Ru2WO7 [#14]
functional: r²SCAN+rVV10
highest magnetic moment on any atom: 0.92 μB
magnetization: 0.00 T
lowest energy among non-FM spin configurations, referenced to FM: -55 meV per magnetic atom

ScC3N5 [#44]
functional: r²SCAN+rVV10
E_form: -0.31 eV atom⁻¹

BiPd2ZrS6 [Pm]
functional: r²SCAN+rVV10
remark: without spin-orbit coupling
calculated energy band gap: 0.05 eV

NaV(SO4)F2 [#14]
functional: r²SCAN+U
shear modulus: 17 GPa
E-modulus: 47 GPa

Sr3FeN3 [#14]
functional: r2SCAN
mass density: 4.73 g/cm^3
cohesive energy Ec: 4.23 eV atom⁻¹

MnAl3 [#221]
functional: r2SCAN
net magnetic moment μ: 0.00 μB/atom

CuGaAlPN4 [#82]
functional: AFQMC on cohesion (against r²SCAN)
change in cohesive energy on going from DFT to auxiliary-field QMC: 0.02 eV atom⁻¹

K3NaAg4(NO3)4F4 (301) [#1]
functional: r2SCAN
surface energy γ: 0.26 J m-2

Mo2CoNiPt3 [#11]
functional: r2SCAN
mass density: 15.13 g/cm^3
ΔE vs. competing phases: 64 meV/atom
cohesive energy Ec: 5.59 eV atom⁻¹
N(EF): 0.55 per eV per atom

Ti4Ru3Cu3 [#11]
functional: r2SCAN
average volume per atom: 13.7 A^3/atom

rutile chromium dioxide [#136]
functional: r²SCAN+U
average volume per atom: 9.5 A^3/atom
measured: volume 9.50 Å³/atom (diffraction)

ordered Rb0.5Li0.5Cl [#63]
functional: r²SCAN0
net magnetic moment μ: 0.00 μB/atom

MgScAlHfO6 [#146]
functional: r2SCAN
shear modulus: 98 GPa
E-modulus: 249 GPa

Zn4HfN4 [#13]
functional: r2SCAN
calculated energy band gap: 1.38 eV

Sn2VO5 [#14]
functional: r²SCAN+U+rVV10
mass density: 5.96 g/cm^3
ΔE vs. competing phases: 89 meV/atom

BaMg2Te3 [P-4m2]
functional: r2SCAN
average volume per atom: 35.0 A^3/atom

YNb3C3 [#123]
functional: r2SCAN
average volume per atom: 13.8 A^3/atom

CrTiN [P4/nmm]
functional: r2SCAN
average volume per atom: 10.7 A^3/atom

Fe2AlSbS5 [#4]
functional: r²SCAN+rVV10
average volume per atom: 15.7 A^3/atom

MgB2C6 [#14]
functional: the RPA on formation and cohesion (on r²SCAN's orbitals)
E_coh (RPA): 6.21 eV atom⁻¹
RPA energy of formation ΔEf: -0.08 eV atom⁻¹

La6O8(O2) [#12]
functional: r2SCAN
mass density: 6.42 g/cm^3
cohesive energy Ec: 6.73 eV atom⁻¹

Li4InO2 [#164]
functional: r2SCAN
average volume per atom: 10.8 A^3/atom

Au2MoCO6 [#2]
functional: r²SCAN+rVV10
net magnetic moment μ: 0.00 μB/atom

NaC4O3N2H4Br [#15]
functional: r2SCAN
net magnetic moment μ: 0.00 μB/atom

ZrVGe2 [Pbam]
functional: PET-OMat, harmonic, on a structure that the potential relaxed and DFT didn't
wavenumber of the lowest-lying q = 0 optical phonon computed with an ML potential (negative for an unstable mode): 58 1/cm
ML-potential frequency of the top Gamma-point phonon excluding the LO shift: 317 1/cm
lowest cell-doubling zone-boundary phonon frequency (MLIP, imaginary modes shown as negative): 51 1/cm
largest imaginary phonon frequency from a machine-learning potential (given as negative, 0 if none): 0 1/cm
maximum phonon frequency (machine-learning potential): 320 1/cm
MLIP-predicted mean phonon wavenumber: 183 1/cm

Fr4MnCl6 [P4/m]
functional: r²SCAN+U+rVV10
shear modulus: 8 GPa
E-modulus: 20 GPa

MgNi4O8 [#166]
functional: r²SCAN+U
bulk modulus B: 118 GPa

V4O5F7 [#1]
functional: r²SCAN+U
average volume per atom: 12.3 A^3/atom

GaCrO3 [C2/m]
functional: r²SCAN+U
E_form: -2.28 eV atom⁻¹

Ba3NiPd5 [P-3m1], compare: mixture
functional: LDA against the same mixture relaxed again
LDA decomposition energy (compound minus competing-phase mixture): 15 meV/atom

Li2CoP4O12 [#2], element: Li
functional: HSE06
average binding energy of lithium to the host lattice: 5.42 eV
average potential vs. Li metal for complete Li removal: 5.42 V
volume expansion on Li insertion, relative to the empty host: 9.7 %
energy of the fully Li-extracted structure relative to competing phases: 84 meV/atom
calculated bandgap after full lithium extraction: 3.11 eV

Ga2C [#5]
functional: r2SCAN
average volume per atom: 15.9 A^3/atom